Formula	Symmetry	Case	experimental value	Theory	Remark	Result
W₂BiYN₆	No. 146	(101̄4)-oriented surface	-	r2SCAN meta-GGA	may be polar	surface formation energy 1.65 J/m^2
SnNaP	No. 186	(101̄2)-oriented surface	-	r2SCAN meta-GGA	may be polar	surface formation energy 0.65 J/m^2
CuAg₇P₈N₁₆	No. 81	-	-	r²SCANh	-	formation enthalpy -0.19 eV per atom
AlCo₂Ge	No. 225	-	-	r2SCAN meta-GGA	-	bulk modulus 197 GPa
Nb₁₃N₁₆	No. 223	-	-	r2SCAN meta-GGA	-	bulk modulus 283 GPa
Zr₅Hf₂N₈	No. 166	-	-	r2SCAN meta-GGA	-	E_coh 7.13 eV per atom; density of states at the Fermi level 0.204 per eV per atom
Mn₈Ca₃SrO₁₆	No. 6	-	-	r²SCAN+U, quasi-harmonic to first order	-	average linear thermal expansion coefficient at 300 K (r2SCAN+U) 11.0 10⁻⁶/K; r²SCAN+U average coefficient of linear thermal expansion between 300 and 1000 K 12.2 10⁻⁶/K; mean Grüneisen coefficient at 300 K using Hubbard-corrected r2SCAN 1.35; product of volumetric thermal expansion coefficient and isothermal bulk modulus at 300 K (r2SCAN+U) 3.94 MPa/K
Sn₃HfO₈	No. 3	-	-	a fit to the RPA's screening (on r²SCAN's bands)	-	range-separation parameter 1.46 Å⁻¹
ZrAs	No. 160	(011̄2)-oriented surface	-	RPBE	-	ΔE_ads of undissociated N₂ at the RPBE level -0.88 eV
EuGe2-type BaSi₂	-	face: (0 0 1)	-	r²SCAN+rVV10	-	surface energy weighted by Wulff facet area fractions 0.65 J/m^2; largest {hkl} Wulff area fraction 28 %; ECS flatness 1; elongation ratio of the Wulff shape 1.35; Wulff shape sphericity Ψ 0.93; formation energy of a 5-nanometer particle -0.324 eV per atom
CsSc10Te12	P2/m	-	-	r2SCAN meta-GGA	-	γ (most stable face and termination) 0.16 J/m^2; work function Φ for the most stable facet and termination 1.12 eV
Mo₁₆Mg₈O₃₁N	No. 8	-	-	r²SCAN+U	the magnetic order is undecided	magnetic moment 0.02 μB per atom
Sn₃Mg₂O₈	No. 2	-	-	a fit to the RPA's screening (on r²SCAN's bands)	-	range-separation parameter 1.42 Å⁻¹
W₄SiTe₈	No. 216	-	-	r²SCAN+rVV10	-	crystal density 9.26 g/cm^3; E_hull (compound itself excluded from the hull) 118 meV per atom; E_coh 4.51 eV per atom; density of states at the Fermi level 0.22 per eV per atom
AgY₃F₁₀	No. 225	(111)-oriented surface	-	the study of adsorption in HSE06 (starting from r²SCAN's structures)	-	CO adsorption energy (HSE06) -0.65 eV
Ti₇NiO₁₆	No. 11	-	-	r²SCAN+U	-	volume per atom 11.2 Å³/atom
MgHg4S5	I-4	-	-	r²SCAN+rVV10	-	magnetic moment 0.00 μB per atom
Zr4MoC4N	P63/mmc	(10-12) surface	-	r2SCAN meta-GGA	-	surface formation energy 2.64 J/m^2
Ti₂Sb₃S₄	No. 11	-	-	r²SCAN+D4	-	volume per atom 23.4 Å³/atom
AlAsO₄	No. 109	-	AlAsO4 (P3121): density = 3.25 g/cm³	r²SCAN+rVV10	-	crystal density 5.15 g/cm^3; E_hull (compound itself excluded from the hull) 12 meV per atom; E_coh 5.26 eV per atom
B₃ON₂F	No. 62	-	-	r²SCAN+D4	-	volume per atom 9.6 Å³/atom
RhY₆Te₅	No. 12	-	-	r²SCAN+rVV10	the magnetic order is undecided	site magnetic moment (max.) 0.07 Bohr magnetons; J_s 0.03 T; unsigned degree of spin polarisation at E_F 59 %; energy change from FM to the most stable non-FM ordering 1 meV per magnetic atom
InSiAsO₆	No. 149	-	-	HSE06 hybrid DFT	-	calculated minimum direct energy gap 4.93 eV; calculated band gap with SOC 4.72 eV; crystal density 5.85 g/cm^3; E_hull (compound itself excluded from the hull) 35 meV per atom
V5O9	P-1	-	volume = 10.09 Å³/atom (diffraction)	r²SCANh	-	volume per atom 11.1 Å³/atom
InTi2N2	P4/nmm	-	-	r2SCAN meta-GGA	-	formation enthalpy -1.41 eV per atom
ZrCu2Si2	I4/mmm	pH: 7	-	a Pourbaix diagram (r²SCAN, with tabulated energies of ions and oxides)	-	Pourbaix decomposition energy at pH 7 and 0 V 2.33 eV per atom; atomic fraction lost to dissolution or gas evolution at pH 7 and 0 V (excluding O and H) 20 %; Pilling–Bedworth ratio for the O-containing solids formed at pH 7 and 0 V 0.9
rock-salt PrN	Fm-3m	no spin	PrN (cubic, Fm-3m): density = 7.46 g/cm³ (298 K)	r2SCAN meta-GGA	-	crystal density 7.25 g/cm^3
La2Te3O12	C2/c	-	-	HSE06 hybrid DFT	-	calculated E_g 4.35 eV
AuMnSe₂	No. 194	-	-	r2SCAN meta-GGA	-	shear elastic modulus 15 GPa; Young's modulus of elasticity 42 GPa
T2-Al₂MgC₂	No. 164	-	volume = 11.49 Å³/atom (298 K, diffraction)	r²SCAN+rVV10	-	volume per atom 11.3 Å³/atom
In₂₆TcP₂₆Se	No. 216	-	-	r²SCAN+rVV10	-	crystal density 4.81 g/cm^3; E_hull (compound itself excluded from the hull) 51 meV per atom; E_coh 3.48 eV per atom; density of states at the Fermi level 0.07 per eV per atom
W₄NiMg₃Pb₂Ca₂Sr₄O₂₄	No. 2	-	-	r2SCAN meta-GGA	-	formation enthalpy -2.68 eV per atom